DFT results

## Y5Pb2O12 (space group #12), on the lattice of Y5Ge2O12
PBEsol results
lowest zone-center optical phonon frequency (negative if imaginary): 44.89 cm-1

## Ag2Zn3Al3 (space group R32)
PBEsol results
incompressibility: 97 GPa

## IBr (space group #14)
HSE06+D3(BJ) results
remark: doubtful: it relaxed to a cell whose proportions differ from the given one's by over 8%
lowest zone-center optical phonon frequency (negative if imaginary): 18.81 cm-1

## Nb2TaMo (space group #47)
vdW-DF2 results
cell volume per atom: 18.5 Å^3/atom

## CsRbH4N2 (space group Pm), -1.5% biaxial strain in the (001) plane
PBEsol results
cell volume per atom: 15.7 Å^3/atom

## TaNbWMo3 (space group #6)
HSE06 results
calculated electronic band gap: 0.00 eV

## Na3Mg2BiO6 (space group #12)
r²SCAN results
E_f: -2.02 eV/atom

## CuO (space group #216), -2.4% uniaxial strain along [110]
HISS results
remark: doubtful: the cells may differ in a second way, such as a distortion that only some of them made, so their differences needn't come from the stated change; without LO-TO splitting
top zone-centre optical mode: 468 cm-1
experiment: unstrained CuO (monoclinic tenorite, C2/c): highest zone-centre phonon = 633.5 cm⁻¹ (powder, in situ Raman)

## HfZrMo4 (space group F-43m)
r²SCAN results
crystallographic density Dx: 9.999 g/cm³
average nearest-neighbor distance: 2.831 Å
unit-cell parameter a: 7.572 Å
mean separation ⟨d⟩ between molybdenum and its 6 closest neighbors: 2.677 Å

## CaSnN2 (space group #122)
LDA results
lowest zone-center optical phonon frequency (negative if imaginary): 160.0 cm-1

## CoNiB2 (space group #38)
PBEsol results
ρ(300 K): 15.4 micro-ohm cm

## CaHgCl2 (space group R-3m)
HLE16 results
orientationally averaged electronic relative permittivity εr,∞: 2.589
n_avg (long-wavelength limit, mean over directions): 1.609
optical anisotropy Δn (ne − no): -0.090

## Au2Mg3 (space group #166), on the lattice of Au2Ag3
PET-MAD-S 1.6 (machine-learned potential) results
remark: without LO-TO splitting
top zone-centre optical mode: 257 cm-1

## LiSnAs (space group #186)
r²SCAN results
E_f: -0.21 eV/atom

## BaRaPdO3 (space group #15)
HSE06 results
remark: doubtful: the cell and its end members may not have kept one structure
mixing energy relative to Ra2PdO3 and Ba2PdO3 in the Immm structure: 5.326 meV per atom

## ZrTe (space group #187)
LDA results
lowest zone-center optical phonon frequency (negative if imaginary): 210.3 cm-1